Benchmark for YbPt3 (Pm-3m)

### Volume
| source | value | notes |
|---|---|---|
| measured | 16.48 Å³/atom | diffraction |
| measured | 16.99 Å³/atom | diffraction |
| LDA | 15.54 Å³/atom | calculated |
| HSE12s | 17.06 Å³/atom | calculated |
| PBEsol | 16.47 Å³/atom | calculated |
| r2SCAN | 16.84 Å³/atom | calculated |
| HSE06 | 16.99 Å³/atom | calculated |
| PET-OMat-S (machine-learned potential) | 16.99 Å³/atom | calculated |
| PBE | 17.28 Å³/atom | calculated |
| LAK | 17.21 Å³/atom | calculated |
| OFR2 | 16.01 Å³/atom | calculated |

### Lattice constant a
| source | value | notes |
|---|---|---|
| measured | 4.035 Å | X-ray powder diffraction |
| measured | 4.081 Å | diffraction |
| PBEsol | 4.039 Å | calculated |